DFT results

Q: What does DSH give for Sc2SbAsO6 (space group R3m) (-0.8% biaxial strain in the (10-10) plane)?
A: The theoretical Eg is 6.19 eV.

When Hf3N4 (cubic (c-Hf3N4), I-43d) is measured, the band gap is 1.8 eV.
Task: estimate the r²SCAN+rVV10+SOC result for trihafnium tetranitride (space group Fd-3m, cubic).
Answer: theoretical Eg 1.28 eV

Q: What does HSE06 hybrid DFT give for ordered Ca2SeBr0.5Cl1.5 (space group Cm, monoclinic)?
A: The theoretical Eg is 4.37 eV.

Task: estimate the HSE06 hybrid DFT result for strontium tungsten oxide (space group P2/c, monoclinic).
Answer: theoretical Eg 4.28 eV

Q: What does DFT (PBEsol) give for ordered Nb0.125Ta0.875 (space group P4/mmm, tetragonal)?
A: The theoretical Eg is 0.00 eV.

Q: What does GLLB-SC give for HfCaN2 (space group R-3m, rhombohedral)?
A: The theoretical Eg is 2.00 eV.

Task: estimate the HSE06 hybrid DFT result for B3N2As (space group R32, rhombohedral).
Answer: theoretical Eg 1.93 eV

Q: What does vdW-DF-C09 give for ordered Cd0.2Zn0.8S0.6Te0.4 (space group R3m, rhombohedral) (-0.75% biaxial strain in the (11-20) plane)?
A: The theoretical Eg is 0.47 eV.

Q: What does HSE06 hybrid DFT give for Al3Si2N3O4 (space group I-4m2, tetragonal)?
A: The theoretical Eg is 0.00 eV.

Q: What does DFT-LDA give for ordered K1.5Rb0.5SnAs2 (space group Cm, monoclinic)?
A: The theoretical Eg is 0.61 eV.

Experimentally, unstrained TlInTe2 (I4/mcm) has a band gap of 0.86 eV (indirect).
Task: estimate the GW (G₀W₀@HSE06) result for thallium indium telluride (space group I-4m2, tetragonal) (on the lattice of CsInTe2).
Answer: theoretical Eg 1.25 eV

Q: What does HSE06 hybrid DFT give for ScInGaN3 (space group P3m1)?
A: The theoretical Eg is 2.80 eV.

Task: estimate the GW (G₀W₀@r²SCAN) result for Cs4Sn3PbSb4 (space group P3m1) (-2.4% biaxial strain in the (10-10) plane) (remark: doubtful: the step to a band edge, which was taken from another method's bands, may not hold here).
Answer: theoretical Eg 0.43 eV

Q: What does r²SCANh give for ScFeF6 (space group R-3, rhombohedral)?
A: The theoretical Eg is 4.53 eV.

Task: estimate the rVV10 result for Cd2MnI5Cl (space group Cm) (-3% uniaxial strain along [100]).
Answer: theoretical Eg 1.17 eV

Task: estimate the DFT (PBEsol) result for Sn4Si3C (space group P3m1, trigonal).
Answer: theoretical Eg 0.00 eV

Task: estimate the HLE16 result for CrRbS2 (space group R3m, rhombohedral).
Answer: theoretical Eg 0.87 eV

Q: What does vdW-DF3-opt1 give for rock salt copper monoxide?
A: The theoretical Eg is 0.00 eV.

Q: What does r2SCAN meta-GGA give for ZnRh2Ba2 (space group R-3m, rhombohedral) (-2.4% biaxial strain in the (0001) plane)?
A: The theoretical Eg is 0.00 eV.

Q: What does HSE06 hybrid DFT give for Ba2AuAl2 (space group R-3m)?
A: The theoretical Eg is 0.00 eV.

Q: What does HSE06 hybrid DFT give for TaCa3O4 (space group P2/c, monoclinic) (remark: doubtful: a missing or small moment may come from starting with too little spin, or none)?
A: The theoretical Eg is 0.00 eV.

Task: estimate the DFT (PBEsol) result for AlSc2F9 (space group P-3m1, trigonal).
Answer: theoretical Eg 6.44 eV

Task: estimate the DFT-LDA result for Cd2AlPN4 (space group Pmn21).
Answer: theoretical Eg 1.30 eV

In experiments on GeI2 (P-3m1), the band gap is 2.59 eV (optical measurement).
Q: What does r²SCAN+rVV10 give for CdI2-type germanium(II) iodide (space group P-3m1, trigonal)?
A: The theoretical Eg is 2.18 eV.